Calculated properties

compound; symmetry; system; experimental value; theory; remark; result
Ge4S2SeTe; Pm; Pm order with 44% unlike pairs; -; rev-vdW-DF2; -; ΔE relative to the Pm ordered structure (22% unlike pairs) 5.091 meV atom⁻¹
ordered CdS0.5Te0.5; R3m, rhombohedral; -; -; HSEsol; -; calculated electronic band gap 0.78 eV
Cd4S3Se; P3m1; -; -; PET-OMAD-S (machine-learned potential); -; V/N 25.6 Å3/atom
CrTaNbC3; P3m1, trigonal; -; -; DFT-PBE; doubtful; V/N 10.5 Å3/atom
ZrPtGe2; Pmc21, orthorhombic; -; -; DFT-PBEsol; -; "crystallographic density Dx 10.20 g/cm3; mean nearest-neighbour (NN) spacing 2.604 angstrom; a-axis lattice constant 3.184 angstrom; b lattice parameter 6.824 angstrom; unit-cell parameter c 6.466 angstrom; mean Pt-site bond distance (CN = 6) 2.598 angstrom"
Ti3Cu2Ag; Pmmn, orthorhombic; -; -; DFT (LDA); -; calculated electronic band gap 0.00 eV
manganese diboride; P6/mmm, hexagonal; +0.75% biaxial strain parallel to (0001); unstrained MnB2 (P6/mmm): volume 7.92 Å³/atom (diffraction); DFT-PBEsol; -; V/N 7.5 Å3/atom
cooperite (platinum monosulfide); -; [110], [001] shear strain component = +1.8%; PtS (tetragonal, B17, P42/mmc): band gap 0.64 eV (polycrystal, thermal gap, p-type); HSE06@PBE; -; calculated Eg^dir 1.603 eV
Lu3Gd2Si3; P63/mcm, hexagonal; -; -; PBE+U; -; maximum site-projected spin moment 6.990 Bohr magnetons
In6Al2P7As; P3m1; -; -; DFT-r2SCAN; -; "crystallographic density Dx 4.356 g/cm3; mean nearest-neighbour (NN) spacing 2.486 angstrom; a-axis lattice constant 4.106 angstrom; unit-cell parameter c 27.02 angstrom; mean In-site bond distance (CN = 4) 2.544 angstrom"
ScCu2GaO4; P312, trigonal; -; -; SevenNet-0 (machine-learned potential); -; V/N 12.3 Å3/atom
GeBiInSe4; -; sheet; -; DFT-PBE; doubtful: the gap is so narrow that the bands may be inverted; electron effective mass 0.14 m0
GaBNAs; P-6m2; at 0.5 GPa; -; r2SCAN+D3(BJ); -; "a-axis lattice constant 3.264 angstrom; unit-cell parameter c 7.398 angstrom; crystallographic density Dx 4.123 g/cm3; mean nearest-neighbour (NN) spacing 1.884 angstrom; shortest B–X distance (X in the first shell) 1.884 angstrom; d_max from B to its first coordination shell 1.884 angstrom"
BaAl4; I4/mmm, tetragonal; +1.5% biaxial strain parallel to (001); -; PBE+D3; -; "average DOS within approximately ±0.2 eV of the Fermi level 0.289 states/eV per atom; strain energy per atom 3.254 meV atom⁻¹; mean in-plane stress (negative in compression) 1.323 GPa"
A-type Y2O3; P-3m1; -; Y2O3 (Ia-3): band gap 5.6 eV (approximate); HSE06@PBE; -; calculated electronic band gap 5.96 eV
HFeSe2; Pnnm, orthorhombic; -; -; DFT-PBEsol; -; net spin moment 0.19 Bohr magnetons per atom